crystal & space group & case & measured & theory & cell volume per atom [A^3/atom] \\
\hline
Cl$_4$GeSr & Pmn2$_1$ & - & - & r2SCAN+rVV10 & 24.5 \\
ILa$_2$Os$_2$ & P6$_3$/mmc & - & - & r2SCAN+rVV10 & 28.7 \\
PPdSr & P6$_3$/mmc & - & - & r2SCAN+rVV10 & 21.8 \\
H$_2$ORbSc & P4/mmm & - & - & r2SCAN & 14.5 \\
Cu$_4$LaOP & Cmcm & - & - & r2SCAN+rVV10 & 14.6 \\
sodium tetrachloroiodate & C2/m & - & - & r2SCAN & 29.3 \\
BrFSn & P2$_1$ & - & - & r2SCAN+rVV10 & 23.2 \\
HOF & P212121 & - & - & r2SCAN+rVV10 & 9.0 \\
B$_2$BeK$_2$O$_5$ & C2 & - & - & r2SCAN & 13.4 \\
AuBe$_2$Ta$_2$ & Immm & - & - & r2SCAN & 13.5 \\
Cs$_2$Hf$_2$KS$_{10}$Sc$_3$ & Cm & - & - & r2SCAN+rVV10 & 26.6 \\
La$_2$O$_2$Pt & I4/mmm & - & - & HSE06 & 20.2 \\
Au$_2$HgK$_3$ & Cmcm & - & - & r2SCAN+rVV10 & 32.8 \\
F$_7$LaNi & P312 & - & - & r2SCAN+U & 16.3 \\
BaSrMg4N4 & P-3m1 & - & - & r2SCAN & 15.0 \\
HgPt$_3$S$_4$ & P2$_1$/c & - & - & r2SCAN+rVV10 & 19.6 \\
indium arsenate & Cmcm & non-spin-polarized & - & r2SCAN & 13.1 \\
scheelite-type erbium orthovanadate & - & - & ErVO4 (I41/amd): volume 13.17 Å³/atom (diffraction) & r2SCAN & 11.5 \\
LiInO2 & I41/amd & - & - & HSE06 & 10.9 \\
F$_2$ISb & Amm2 & - & - & rev-vdW-DF2 & 26.0 \\
BaAg2InSn & I4mm & - & - & r2SCAN & 27.2 \\
F$_5$LiMg$_2$ & C2/m & - & - & r2SCAN+U & 10.6 \\
BaCu5ZnP2 & P4/mmm & - & - & r2SCAN & 16.2 \\
ZnAl & P4/nmm & - & - & r2SCAN & 15.2 \\